Computed values

Formula & Symmetry & Case & Method & Remark & Result & experiment \\
\hline
Li$_{5}$Al$_{4}$ & P-3m1 & (11-20) face, 8.9 Å film & DFT (PBE) & - & computed band gap E$_{g}$ 0.00 eV & - \\
GaNbO$_{4}$ (gallium orthoniobate) & C2/m & (001) face, 18.9 Å film & DFT (r2SCAN) & - & VBM depth below vacuum 7.21 eV & - \\
AgGaTe$_{2}$ (silver gallium ditelluride) & I-42d & - & DFT (PBE) & - & crystallographic density D$_{x}$ 5.678 g/cc; nearest-neighbor distance averaged over all atoms 2.711 Å; unit cell dimension a 6.407 Å; unit cell dimension c 12.33 Å; average distance from Ga to its 4 nearest neighbors 2.680 Å & density 6.05 g/cm³ (chalcopyrite, X-ray), a = 6.288, c = 11.94 Å \\
Sr$_{2}$ZrRuO$_{6}$ & I4/m & neutral vacant strontium site, 30-atom cell & hybrid DFT (HSE06) & - & total spin magnetic moment of the cell 8 μ_B; maximum spin magnetic moment on a single atom 1.945 μ_B & - \\
NaCl-type lutetium monobismuthide & - & (001) face, 15.3 Å film & WC & doubtful: it includes the strain energy of another functional's geometry & surface formation energy 0.65 J/m2 & - \\
ordered Hf$_{0.75}$Zr$_{0.25}$N & Pm-3m & - & revTPSS & - & enthalpy of formation -1.86 eV atom⁻¹ & - \\
HfZrCN & R3m & (11-20) face, 4.9 Å film & MACE-MPA-0 (machine-learned potential) & - & surface formation energy 3.00 J/m2 & - \\
CoCuAl$_{3}$ & P3m1 & (11-20) face, 4.0 Å film & DFT (PBEsol) & - & surface formation energy 1.78 J/m2 & - \\
ZnSiN$_{2}$ (zinc silicon nitride) & R3m & neutral vacant nitrogen site (next to 1 Si), 28-atom cell & vdW-DF & - & maximum spin magnetic moment on a single atom 0.233 μ_B & - \\
ordered LiI$_{0.75}$Cl$_{0.25}$ & Pm-3m & - & PET-OMAD-S (machine-learned potential) & doubtful: the cell and its end members may not have kept one structure & ΔE$_{mix}$ vs. Fm-3m LiCl and Fm-3m LiI 52.33 meV/atom & - \\
epsilon-Cu$_{3}$Sn & Pmmn & (100) face, 8.5 Å film & DFT (PBEsol) & - & nearest-neighbor distance averaged over all atoms 2.598 Å; slab thickness d between the centres of the outermost atoms 6.783 Å; minimum distance between any two atoms 2.555 Å & - \\
MoCoSi & F-43m & (110) face, 5.9 Å film & DFT (PBE) & - & vacuum work function 4.70 eV & - \\
AlTaN2O & Cc & (010) surface, 6.1 Å film & vdW-DF-cx & - & electron affinity 3.55 eV & - \\
rhombohedral ferric fluoride & R-3c & chlorine replacing fluorine, 1 in 24 & WC & not the ground state & total spin magnetic moment of the cell 39.92 μ_B; maximum spin magnetic moment on a single atom 4.175 μ_B & - \\
MnFeB$_{8}$ & P2/m & (110) face, 7.5 Å film & DFT (r2SCAN) & doubtful: it includes the strain energy of another functional's geometry & surface formation energy 1.91 J/m2 & - \\
SnSb$_{2}$S$_{2}$Te$_{2}$ & - & neutral sulfur-on-tellurium antisite defect (next to 3 Sb) in a sheet, under -0.5% of biaxial strain in its plane, 28-atom cell & optB86b-vdW & doubtful & electron affinity 4.42 eV & - \\
Al5Ga3Te3Se3S2 & Pm & - & DFT-LDA & - & orientationally averaged effective hole mass (harmonic average) 0.297 m_0 & - \\
ordered MoS$_{1.5}$Se$_{0.5}$ & Pm & free-standing 2D crystal, 2 layers & rev-vdW-DF2 & - & CBM effective mass 0.58 m_0 & - \\
BaSrHfPbO6 & Pmmm & - & DFT (PBEsol) & - & average distance from Sr to its 12 nearest neighbors 2.946 Å & - \\
Ta$_{3}$WN$_{4}$ & P-6m2 & - & DFT (PBE) & - & elastic constant C$_{33}$ 731.0 GPa; elastic constant C$_{44}$ 175.6 GPa; Poisson's ratio (Hill) 0.251 & - \\
ordered MgSi$_{0.5}$Ge$_{0.5}$O$_{3}$ & Cm & - & DFT (PBEsol) & - & bulk modulus B 129 GPa & - \\
SrBiS$_{2}$F & P4/nmm & free-standing 2D crystal, 2 layers & HSE06@PBE & - & computed band gap E$_{g}$ 1.05 eV & bulk SrBiS2F (tetragonal layered, P4/nmm): band gap 1.07 eV (powder, optical absorption) \\
Ta$_{2}$WSi$_{6}$ & C222 & - & DFT (r2SCAN) & - & mean density of states in a window of roughly ±0.2 eV centred on E$_{F}$ 0.263 states/eV per atom & - \\
sphalerite zinc monoselenide & - & (110) face, 16.2 Å film & LDA+U & - & computed minimum direct band gap 1.553 eV & bulk ZnSe (F-43m): band gap 2.69 eV \\